SnZrPb2O6 in R3m; DFT (LDA) (remark: without LO-TO splitting); top zone-centre optical mode: 799 cm^-1
zinc germanium nitride in P3m1; PET-OMAD-S+D3(BJ) (machine-learned potential) (remark: without LO-TO splitting); top zone-centre optical mode: 777 cm^-1 [experiment: ZnGeN2 (Pna21): highest zone-centre phonon = 785.9 cm⁻¹ (single crystal, polarized micro-Raman)]
ordered Ge0.75Si0.25 in P3m1; PET-OMAD-S (machine-learned potential) (remark: without LO-TO splitting); top zone-centre optical mode: 389 cm^-1
magnesium germanium nitride in P3m1; DFT (PBE) (remark: without LO-TO splitting); top zone-centre optical mode: 791 cm^-1
Mo2NbTaP4 in Pmm2; PET-OMat-S (machine-learned potential) (remark: without LO-TO splitting); top zone-centre optical mode: 408 cm^-1
zincblende indium(III) phosphide, (001) biaxial strain, ε = -2%; PET-OMat-S+D3(BJ) (machine-learned potential) (remark: without LO-TO splitting); top zone-centre optical mode: 308 cm^-1 [experiment: unstrained InP (zincblende, F-43m): highest zone-centre phonon = 308.2 cm⁻¹ (4.2 K, quoted from earlier work)]
B2PN in P-4m2; DFT (PBE) (remark: without LO-TO splitting); top zone-centre optical mode: 895 cm^-1
MoCo in Pm-3m; DFT (PBEsol) (remark: not the ground state; without LO-TO splitting); top zone-centre optical mode: 143 cm^-1
zincblende boron phosphide; PBE+D3(BJ) (remark: without LO-TO splitting); top zone-centre optical mode: 821 cm^-1 [experiment: highest zone-centre phonon = 794 cm⁻¹ (zinc blende, 300 K, Raman scattering)]
PbLi2O2 in C2/c; WC (remark: without LO-TO splitting); top zone-centre optical mode: 753 cm^-1
VOCl in Pmmn, +0.75% biaxial strain in the (001) plane; r²SCAN+D3(BJ) (remark: without LO-TO splitting); top zone-centre optical mode: 569 cm^-1
2H-AgGaO2 in P63/mmc, -1.2% biaxial strain in the (0001) plane; DFT (PBE) (remark: without LO-TO splitting); top zone-centre optical mode: 658 cm^-1 [experiment: unstrained AgGaO2 (3-layer polytype, R-3m): highest zone-centre phonon = 674 cm⁻¹ (powder, Raman)]
NaIO2F2 in Cmcm; DFT (PBEsol) (remark: without LO-TO splitting); top zone-centre optical mode: 828 cm^-1
Al4Ba in I4/mmm, +4.5% (001) biaxial strain, out-of-plane dimension fixed; PET-MAD-S 1.6 (machine-learned potential) (remark: without LO-TO splitting); top zone-centre optical mode: 279 cm^-1
Nb6SiAs in Pm-3; MACE-MPA-0 (machine-learned potential) (remark: without LO-TO splitting); top zone-centre optical mode: 264 cm^-1
GaFe2P in P2_1; PET-OMat-S (machine-learned potential) (remark: without LO-TO splitting); top zone-centre optical mode: 429 cm^-1
mercuric sulfide in P3_221; PET-OMat-S (machine-learned potential) (remark: without LO-TO splitting); top zone-centre optical mode: 335 cm^-1 [experiment: highest zone-centre phonon = 342 cm⁻¹ (Raman and infrared spectroscopy)]
ordered Mg0.5Cd0.5Br2, two-dimensional crystal; DFT (PBEsol) (remark: without LO-TO splitting); top zone-centre optical mode: 282 cm^-1
ZnCdSSe in P3m1; MACE-MPA-0 (machine-learned potential) (remark: without LO-TO splitting); top zone-centre optical mode: 255 cm^-1
nickel(II) selenide in P4_2/mmc, uniaxial strain ∥ [001]: -3%; DFT (PBEsol) (remark: without LO-TO splitting); top zone-centre optical mode: 320 cm^-1
α′-InAg3; DFT (PBE) (remark: without LO-TO splitting); top zone-centre optical mode: 140 cm^-1
ordered Mg0.5Zn0.5O in P-4m2; DFT (LDA) (remark: without LO-TO splitting); top zone-centre optical mode: 560 cm^-1
Ti2CaBaO6 in I4mm; rigid-ion Morse (force field) (remark: doubtful: it relaxed to a cell whose proportions differ from the given one's by over 8%; without LO-TO splitting); top zone-centre optical mode: 848 cm^-1
BaCaZr2O6 in Cmmm; DFT (PBE) (remark: without LO-TO splitting); top zone-centre optical mode: 737 cm^-1